DFT results

When β-TaNO in P21/c, monoclinic (-2.4% [001] uniaxial strain) is calculated with HSE06@PBE, the computed band gap is 3.21 eV. Experimentally, unstrained TaNO (P21/c) has a band gap of 2.4 eV (powder, metal-loaded photocatalyst). We ran PBE on Ba2Ti2N3F3 in Cm (+2.4% biaxial strain in the (010) plane, other dimensions held) and found that its computed band gap is 0.00 eV. We ran GW (G0W0 from PBE) on Ga3AlN4 in P3m1 and found that its computed band gap is 3.60 eV. In the lab, Al0.25Ga0.75N (alloy, amorphous) shows an optical gap of 4.1 eV (film, from transmission cutoff near 300 nm, UV-visible transmission). When wurtzite BeSe in P63mc, hexagonal is calculated with PBE0, the computed band gap is 4.92 eV. When BeSe (adamantine, F-43m) is measured, the band gap is 4.3 eV (300 K). When Cr3C2N in P-62m (-0.8% biaxial strain in the (0001) plane) is calculated with PBE (remark: doubtful), the computed band gap is 0.00 eV. When PbSrZrSnO6 in P4/mmm (at 7.5 GPa) is calculated with HSE06@PBE, the computed band gap is 4.18 eV. When C15 CaPd2 in Fd-3m (at 3 GPa) is calculated with AM05, the computed band gap is 0.00 eV. When TiTaSi4 in F222, orthorhombic (-1.6% [100] uniaxial strain) is calculated with PBE, the computed band gap is 0.00 eV. We ran PBE on Sr2SeCl2 in Ibam, orthorhombic and found that its computed band gap is 2.83 eV. When α-Si3N4 in P31c, trigonal (uniaxially strained by -1.5% along [0001], zero transverse strain) is calculated with PBEsol, the computed band gap is 4.39 eV. Measurements on unstrained Si3N4 (P31c) find an optical gap of 5.6 eV (powder, diffuse reflectance edge). When pre-perovskite PbTiO3 in I4/m (+1.5% biaxial strain in the (001) plane) is calculated with PBEsol, the computed band gap is 2.19 eV. When Hf2VNbO8 in Pmm2, orthorhombic is calculated with PBE+U, the computed band gap is 0.18 eV. When Sc3InGa2N6 in P3m1, trigonal ((0001)-plane biaxial strain: -2.4%) is calculated with r2SCANh, the computed band gap is 1.96 eV. We ran PBEsol on Ni2Ge in P63/mmc, hexagonal (+1% [0001] uniaxial strain) and found that its computed band gap is 0.00 eV. When VSnSe4 in P2/m is calculated with PBEsol, the computed band gap is 0.00 eV. When BaPbO3 in Imma, orthorhombic ((001)-plane biaxial strain: +2.4%) is calculated with PBE, the computed band gap is 0.15 eV.